Calculated properties

Zn6P3IBr2 (space group P31m, trigonal) by LDA (remark: doubtful: the gap is so narrow that the bands may be inverted) => harmonic mean of the directional hole effective masses 0.240 m_0
TlSe-type TlInTe2 (space group I4/mcm), (101) surface, 8.1 Å film by GGA-PBE (remark: doubtful: it includes the strain energy of another functional's geometry) => surface energy 0.31 J/m^2
Al3In3Sb2PAs3 (space group P31m, trigonal) by PET-OMat-S+D3(BJ) (machine-learned potential) => longitudinal acoustic velocity (polycrystalline average) 4.493 km/s, transverse elastic wave velocity in the polycrystal 2.425 km/s, Debye temperature from elastic constants 268.5 K
CsICl2 (space group R-3m), (11-20) surface, 6.0 Å film by PET-MAD-S 1.6 (machine-learned potential) => surface energy 0.08 J/m^2
AgAsO3 (space group C2/c, monoclinic) by PBE+D4 (remark: doubtful: it includes the strain energy of another functional's geometry) => E_f -0.71 eV per atom
Ge4H, sheet, Br substituted for the outermost H atoms by GGA-PBEsol => theoretical minimum direct band gap 0.160 eV
Co-Cu-Al compound CoCuAl2 (space group Pmn2_1, orthorhombic), (100) facet, film 8.3 angstroms in thickness by LDA (remark: doubtful: it includes the strain energy of another functional's geometry) => surface energy 1.89 J/m^2
Sb3GaSe4Te2, sheet by HSEsol => theoretical widest DOS gap near the Fermi level EF 0.843 eV, theoretical gap between the highest occupied and lowest unoccupied levels 0.843 eV
WNbS2Te2 (space group P3m1, trigonal), Bi replacing Te (next to 3 Nb), x_Bi = 12.5% by PBE+D3(BJ) => lattice parameter a 3.347 Å, c lattice constant 13.02 Å, average distance from the dopant site to its 3 nearest neighbors 3.074 Å, per-atom volume change ΔV/V0 -0.548 %
ordered Sn0.1Si0.4Ge0.5 (space group Cm, monoclinic), Al replacing Si (site 4 of 4), 1 out of 12 by GGA-PBEsol => ΔE_sub 0.22 eV
ordered InSe0.5S0.5 (space group P-3m1, trigonal), sheet, 1-layer slab by PBE+D3(BJ) => E_f -0.48 eV per atom
ordered Hf0.5Zr0.25Ti0.25O2 (space group I-4, tetragonal), Cu replacing Ti, 1 out of 4 by GGA-PBE => M_tot per cell 3.002 μB, maximum site-projected spin moment 0.986 μB
ordered SnSi1.5Ge0.5C2 (space group P3m1, trigonal), (11-20) facet, film 3.4 angstroms in thickness by GGA-PBE => surface energy 0.83 J/m^2
IrNiGe2 (space group Pmn21), (100) surface, 5.4 Å film by revPBE => average DOS within approximately ±0.2 eV of the Fermi level 0.501 states/eV per atom
VTaC2 (space group P-6) by GGA-PBE => average DOS within approximately ±0.4 eV of the Fermi level 0.500 states/eV per atom
Al-Co compound Al3Co, (111) film, ca. 11 Å thick by LDA => lattice parameter a 5.274 Å, average nearest-neighbor distance ⟨dNN⟩ 2.533 Å, height difference Δz between the highest and lowest atoms 8.862 Å
silver scandium sulfide AgScS2 (space group R3m, rhombohedral), Sb replacing S (6-fold site), 1 out of 14 by AM05 (remark: doubtful: the moment doesn't fit the electron count, so bands are partly filled on this k-mesh) => theoretical widest DOS gap near the Fermi level EF 0.771 eV, theoretical gap between the highest occupied and lowest unoccupied levels 0.000 eV
cubic BaTiO3 (space group Pm-3m) by GGA-PBE => cell volume per atom 13.2 Å3/atom; vs experiment: volume = 12.86 Å³/atom (diffraction)
ordered In0.75Ga0.25N (space group P-43m, cubic) by PET-MAD-S 1.6 (machine-learned potential) => cell volume per atom 14.4 Å3/atom
In6AsP2Sb3 (space group P31m, trigonal), (10-10) facet, film 6.7 angstroms in thickness by GGA-PBE => average nearest-neighbor distance ⟨dNN⟩ 2.650 Å, extent of the slab's atomic coordinates along the surface normal 5.276 Å, shortest interatomic distance d_min 2.536 Å
Pt-Ni-Ga compound PtNiGa2 (space group P4/mmm, tetragonal), (110) facet, film 4.2 angstroms in thickness by GGA-PBEsol (remark: doubtful) => average DOS within approximately ±0.2 eV of the Fermi level 0.597 states/eV per atom
CsCl-type GaIr, (110) facet, film 8.7 angstroms in thickness by HSEsol => theoretical energy band gap 0.00 eV
Ru-Ir-Ni-Cu compound RuIrNiCu (space group Pmm2, orthorhombic), (110) facet, film 6.5 angstroms in thickness by LDA (remark: doubtful: it includes the strain energy of another functional's geometry) => surface energy 2.86 J/m^2
ordered Sn0.25Si0.25Ge0.5O2 (space group P-1, triclinic) by HSE06@PBE => theoretical energy band gap 3.25 eV